GeSi₃TiZr (C2, No. 5) | DFT-r2SCAN | atomic volume: 15.8 Å^3/atom
cesium rubidium lithium antimonide (CsRbLiSb) (P2₁/m, No. 11) | DFT-r2SCAN | atomic volume: 41.4 Å^3/atom
LaYSn2 (Pm) | DFT-HSE06 | atomic volume: 29.7 Å^3/atom
BBiCaS₄ (C2/m, No. 12) | HSE06+D3 | atomic volume: 23.4 Å^3/atom
U3PdPt2In3 (P-6) | MACE-MPA-0 (machine-learned potential) | atomic volume: 21.9 Å^3/atom
intermetallic Pd₄AuSn (C2/m, No. 12) | DFT-PBEsol | atomic volume: 15.7 Å^3/atom
lanthanum lead germanide (La₂PbGe₂) (P4/mbm, No. 127) | MS-PBEl | atomic volume: 26.9 Å^3/atom
Al₅AsGaP₅ (P1, No. 1) | PET-OMAD-S (machine-learned potential) | atomic volume: 20.8 Å^3/atom
MoSi₄Ti₂V₄W (Cm, No. 8) | BEEF-vdW | atomic volume: 14.1 Å^3/atom
CN₅Nb₂Ti₄ (C2/m, No. 12) | DFT-r2SCAN | atomic volume: 10.0 Å^3/atom
As₂Cd₂GeP₂Sn (C2, No. 5) | MACE-MPA-0 (machine-learned potential) | atomic volume: 26.2 Å^3/atom
intermetallic CaPtZnAl₂ (I4mm, No. 107) | DFT-PBEsol | atomic volume: 18.8 Å^3/atom
intermetallic TaRh₃ (R3̄m, No. 166) | DFT-PBEsol | atomic volume: 14.2 Å^3/atom; vs experiment: TaRh3 (Pm-3m): volume 14.38 Å³/atom (diffraction)
ordered Si₀.₅Ge₀.₂₅Sn₀.₂₅ (Fmm2, No. 42) | DFT-PBEsol | atomic volume: 25.3 Å^3/atom
Pt3Cu4Sn (P-1) | SevenNet-l3i5 (machine-learned potential) | atomic volume: 14.5 Å^3/atom
Mn2Fe4MgZnN2 (I4/mmm) | DFT-PBEsol | atomic volume: 10.4 Å^3/atom
CrMnSe4 (P2/m) | optPBE-vdW | atomic volume: 21.2 Å^3/atom
intermetallic Cu₂Pd₄AuSn (Amm2, No. 38) | DFT-HSE06 | atomic volume: 15.2 Å^3/atom
platinum copper germanide (Pt₄Cu₅Ge) (P1̄, No. 2) | DFT-r2SCAN | atomic volume: 13.4 Å^3/atom
intermetallic FeCoPt₂Ni₃ (P2/m, No. 10) | EAM (force field) | atomic volume: 12.0 Å^3/atom
intermetallic TiAlCoCu₂ (Cmcm, No. 63) | DFT-PBEsol | atomic volume: 12.3 Å^3/atom
intermetallic BaAgSn (P4/nmm, No. 129) | DFT-r2SCAN | atomic volume: 31.8 Å^3/atom
C₃CoN₂PSr₃ (Pm, No. 6) | DFT-r2SCAN | atomic volume: 19.2 Å^3/atom
rubidium cadmium tin chloride (Rb₂CdSnCl₆) (R3̄, No. 148) | DFT-HSE06 | atomic volume: 30.9 Å^3/atom
ZrTiO4 (P21) | DFT-PBEsol | atomic volume: 10.2 Å^3/atom
HfTiTaPd (P4mm) | DFT-PBEsol | atomic volume: 17.2 Å^3/atom
intermetallic Y₂Cu₃Ga₂ (C2/m, No. 12) | GAM | atomic volume: 18.7 Å^3/atom
intermetallic Pt₃PdNi₄ (P4mm, No. 99) | DFT-r2SCAN | atomic volume: 13.0 Å^3/atom
Sc5Sb4Te (I4/m) | PET-OMat-S (machine-learned potential) | atomic volume: 25.5 Å^3/atom
Sr2Au3Al (Pmm2) | PET-OMAD-S (machine-learned potential) | atomic volume: 24.7 Å^3/atom
gadolinium dysprosium vanadium oxide (GdDyV₂O₈) (I4̄m2, No. 119) | SevenNet-l3i5 (machine-learned potential) | atomic volume: 14.0 Å^3/atom
Al₄NP₂Sb (Pmm2, No. 25) | DFT-PBEsol | atomic volume: 19.0 Å^3/atom